DFT results

Q: What does r2SCAN+rVV10 give for LaYI3 (C2/m)?
A: The density ρ is 5.18 g/cm³, the formation energy with respect to competing phases is 60 meV atom⁻¹ and the atomization energy per atom is 3.96 eV/atom.

Q: What does r²SCAN give for Hf₂NiPt (Pmc2₁, no. 26)?
A: The mean atomic volume is 17.4 Å^3/atom.

When NaBiO3 (R-3) is measured, the volume is 14.30 Å³/atom (diffraction).
Task: estimate the r2SCAN+rVV10 result for ilmenite NaBiO3 (R-3).
Answer: mean atomic volume 14.1 Å^3/atom

Q: What does r2SCAN+U give for LiV₂F₅ (Imm2, no. 44)?
A: The mean atomic volume is 11.6 Å^3/atom.

Q: What does HSE06 give for Fr₄SnBi₂Te (Cm, no. 8)?
A: The calculated electronic band gap is 0.83 eV.

Q: What does rev-vdW-DF2 give for IrTeI (F-43m)?
A: The calculated electronic band gap is 0.76 eV.

Task: estimate the HSE06 result for Hf₂GeO₆ (P321, no. 150).
Answer: magnetic moment per atom 0.00 μB per atom

Q: What does PBE give for spinel Ag₂WO₄?
A: The magnetic moment per atom is 0.00 μB per atom.

As measured, FeAsO4 (P21/c) has a volume of 12.36 Å³/atom (diffraction).
Q: What does r2SCAN+U give for monoclinic FeAsO₄?
A: The mean atomic volume is 12.5 Å^3/atom.

Q: What does r²SCAN give for Nd₂Os₃Si₃ (P4/nmm, no. 129) (non-spin-polarized)?
A: The heat of formation is -0.73 eV/atom.

Task: estimate the r2SCAN+U result for rhombohedral BiFeO₃.
Answer: largest altermagnetic splitting between spin-up and spin-down bands 0.30 eV, mean altermagnetic band splitting 0.052 eV and stabilization energy of the best altermagnetic state over the best non-altermagnetic state 58.6 meV per magnetic atom

Experiment gives FeS (hexagonal) an ordered moment of 4 μB (for Fe, neutron diffraction).
Q: What does r²SCAN give for FeS (R32)?
A: The maximum atomic magnetic moment μ_max is 3.18 μ_B, the spontaneous magnetization is 0.00 T and the energy change from FM to the most stable non-FM ordering is -275 meV per magnetic atom.

Task: estimate the HSE06+D3 result for ZnGa2SiSb4 (I-4).
Answer: magnetic moment per atom 0.00 μB per atom

In experiments on Ru (P63/mmc), the density is 12.3 g/cm³ (hcp, 293 K) and the cohesive energy is 6.74 eV per atom (0 K).
Q: What does r²SCAN give for Ru?
A: The density ρ is 12.44 g/cm³, the formation energy with respect to competing phases is 1 meV atom⁻¹, the atomization energy per atom is 6.30 eV/atom and the D(EF) is 0.77 per eV per atom.

Q: What does r²SCAN give for VWN2 (P63/mmc) (no spin)?
A: The shear modulus μ is 169 GPa and the E-modulus is 436 GPa.

Q: What does a test of r2SCAN+U's magnetic order (no splitting calculated) give for BaDy2NiO5 (Pnma)?
A: The average altermagnetic splitting ⟨ΔE⟩ from HSE06 is 0.000 eV.

Q: What does r2SCAN+rVV10 give for NaBe2(BO3)F2 (C2)?
A: The magnetic moment per atom is 0.00 μB per atom.

Task: estimate the r²SCAN result for Co4Be3B (Im-3m).
Answer: mean atomic volume 8.1 Å^3/atom

Task: estimate the HSE06 result for MgGeP₂ (Pmc2₁, no. 26).
Answer: magnetic moment per atom 0.00 μB per atom

Q: What does r2SCAN+rVV10 give for half-Heusler ThPtSn?
A: The shear modulus μ is 47 GPa and the E-modulus is 125 GPa.

In experiments on PbI2 (P-3m1), the band gap is 2.4 eV (approximate).
Task: estimate the HSE06 result for PbI₂ (P2₁/c, no. 14).
Answer: calculated electronic band gap 2.86 eV

Q: What does r²SCAN give for Cs₃CeF₆ (Fm3̄m, no. 225)?
A: The magnetic moment per atom is 0.10 μB per atom.

Task: estimate the r²SCAN result for cubic RbTaO₃.
Answer: incompressibility 205 GPa

Task: estimate the r²SCAN result for PbHgF₄ (I4₁/amd, no. 141).
Answer: mean atomic volume 15.6 Å^3/atom